Simulation summary

Crystal, Symmetry, Functional, Result, measured
beta-strontium hafnium sulfide, -, r2SCAN, elastic tensor component C11 145 GPa; elastic tensor component C12 42.7 GPa; elastic tensor component C13 64.4 GPa; elastic tensor component C22 158 GPa; elastic tensor component C23 43.0 GPa; elastic tensor component C33 110 GPa, -
Ba5Nb2O10, Cmc21, r2SCAN, hole effective mass along [001] 9.6 m_e, -
CsAg2P2Se6, P-1, r2SCAN+rVV10, Ag 4d partial density of states at the Fermi level per eV per Ag atom 0.43; P 3p partial density of states at the Fermi level per eV per P atom 0.045; Se 4p partial density of states at the Fermi level per eV per Se atom 0.74, -
NaAuF6, R-3, HSE06, calculated band-gap energy 4.54 eV, -
SrMgZn2, P63/mmc, r2SCAN, 3d-projected electron count per Zn site in the occupied bands 10; mean energy of the filled zinc 3d states measured from the Fermi level -7.47 eV, -
CoMn2Ti3(PO4)6, P1, r2SCAN+U, electron density-of-states effective mass 14 m_e; electron effective density of states (Nc) at 300 K 1.3e+21 cm^-3; splitting between the lowest CB and the next like-spin CB 0.09 eV; energy distance to the bottom of the conduction band of opposite spin 0.00 eV; mh* (DOS) 15 m_e; hole effective density of states (Nv) at 300 K 1.4e+21 cm^-3, -
Na3Cl, P4/mmm, r2SCAN+rVV10, intensity reflection coefficient at 450 nm 73 %; intensity reflection coefficient at 550 nm 76 %; intensity reflection coefficient at 633 nm 71 %; intensity reflection coefficient at 650 nm 70 %, -
KAg2BiF8, P-1, r2SCAN shifted to the HSE06 gap, direct absorption onset at α = 1 μm⁻¹ 2.80 eV; calculated absorption edge offset above Eg 0.10 eV; direct absorption onset at α = 10 μm⁻¹ 2.82 eV; 589 nm absorption coefficient due to k-conserving transitions 0.00 per μm; η_max of an ideal 0.5 μm thick solar cell (direct transitions only) 4.9 %, -
Ba2Ru2Ga5, P4/mmm, r2SCAN, average Bader charge of Ba 1.30 e; average Bader charge of Ru -1.08 e; average Bader charge of Ga -0.09 e, -
Ca2PtIrO6, C2/m, r2SCAN, B/G 2.37; longitudinal wave speed cL 5.76 km s⁻¹; sound velocity vT (shear mode) 2.99 km s⁻¹; mean sound velocity vm 3.35 km s⁻¹; Debye temperature 444 K; minimum phonon thermal conductivity 1.3 W/m-K, "CaIr0.5Pt0.5O3 (alloy, Cmcm): Debye temperature = 385 K (calorimetric, Cp/T against T^2 below 14 K)"
RhPd2AuIn4, R-3m, r2SCAN, N(EF) 0.43 per eV per atom, -
Rb2NpO2Br4, C2/m, r2SCAN+U, ⟨V_Bader⟩(Rb) 29.7 Å^3; ⟨V_Bader⟩(Np) 16.7 Å^3; ⟨V_Bader⟩(O) 20.3 Å^3; ⟨V_Bader⟩(Br) 41.7 Å^3, -
C4H16Mo4N2O14, P-1, r2SCAN+U+rVV10, average Bader charge of N -1.12 e; average Bader charge of H 0.26 e; average Bader charge of Mo 2.84 e; average Bader charge of C 0.25 e; average Bader charge of O -1.03 e, -
Ni5Al2, Cccm, r2SCAN, real part of the dielectric function at 633 nm -9.8; ε2 at 633 nm 20, -
Y2Cu2O5, Pna21, r2SCAN shifted to the HSE06 gap, refractive index n along [100] at λ = 589 nm 2.05; refractive index nb at 589 nm 1.95; refractive index n in the crystallographic c direction at λ = 589 nm 2.04, -
Cs2MgGeTe4, I-42m, r2SCAN+rVV10, basal-plane hole effective mass 0.83 m_e; hole effective mass along [001] 1.0 m_e, -
Pd12Sn3Bi, P4/mmm, r2SCAN, intensity reflection coefficient at 450 nm 65 %; intensity reflection coefficient at 550 nm 66 %; intensity reflection coefficient at 633 nm 67 %; intensity reflection coefficient at 650 nm 67 %, -
TiVS2, Pmma, r2SCAN, atomic volume 15.8 Å³ per atom, -
SrAlBi, Pnma, r2SCAN+rVV10, calculated band-gap energy (incl. SOC) 0.00 eV, -
NbPd6Au5, Cmmm, r2SCAN, Drude plasma energy ħΩ_p 3.79 eV; root-mean-square Fermi velocity 5.41 ×10⁵ m/s; ρ0λ product 20.5 ×10⁻¹⁶ Ω m²; minimum unscreened plasma frequency 3.39 eV; Drude plasma energy (maximum over directions) 4.45 eV; figure of merit ρλ along the optimal transport axis 16.2 ×10⁻¹⁶ Ω m², -
Mg3Ni20B6, Fm-3m, r2SCAN, modulus of elasticity in shear 96.1 GPa; modulus of elasticity in tension 251 GPa; Poisson ratio (ν) 0.31; density ρ 7.60 g cm⁻³; bulk modulus 215 GPa; universal elastic anisotropy index 0.01, -
Ti6WRh5, Cmmm, r2SCAN, average Bader charge of Ti 1.41 e; average Bader charge of W -1.15 e; average Bader charge of Rh -1.46 e, -
CeIrSb, Pnma, r2SCAN, heat of formation -0.99 eV atom⁻¹, -
Tl2ZrF6, P42/mnm, r2SCAN shifted to the HSE06 gap, direct absorption onset at α = 1 μm⁻¹ 6.23 eV; calculated absorption edge offset above Eg 0.40 eV; direct absorption onset at α = 10 μm⁻¹ 6.29 eV; 589 nm absorption coefficient due to k-conserving transitions 0.00 per μm; η_max of an ideal 0.5 μm thick solar cell (direct transitions only) 0.0 %, -
SmB6O8[B(OH)3](OH)5, P-1, r2SCAN+rVV10, elastic tensor component C11 151 GPa; elastic tensor component C12 34.8 GPa; elastic tensor component C13 16.3 GPa; elastic tensor component C22 97.4 GPa; elastic tensor component C23 16.5 GPa; elastic tensor component C33 56.3 GPa, -
NaYPuBr6, P-31c, r2SCAN+U, atomic volume 34.2 Å³ per atom, -
TiV3Fe4, P4/mmm, r2SCAN, heat of formation -0.10 eV atom⁻¹, -
Fe4(C2O4)(PO4)2·2H2O, P21/c, r2SCAN+U+rVV10, 3p-projected electron count per P site in the occupied bands 1.0; occupied P 3p band centre relative to the VBM -6.88 eV; 2p-projected electron count per O site in the occupied bands 5.0; occupied O 2p band centre relative to the VBM -4.99 eV, -
La2MnAlO6, P4/mmm, r2SCAN+U, N(EF) 0.078 per eV per atom, -
FePt2, P-62m, r2SCAN, imaginary dielectric function ε2 (interband only) at 3 eV 24; imaginary dielectric function ε2 (interband only) at 5 eV 6.5, -
MoCrIr6, P-6m2, r2SCAN with spin–orbit coupling, MCA constant -4.77 MJ/m³; MAE -3.4 meV per magnetic atom; spin part of the magnetisation 0.15 T, -
Sr2PdPt4Ge3, P-4m2, r2SCAN, real part of the dielectric function at 633 nm -3.8; ε2 at 633 nm 14, -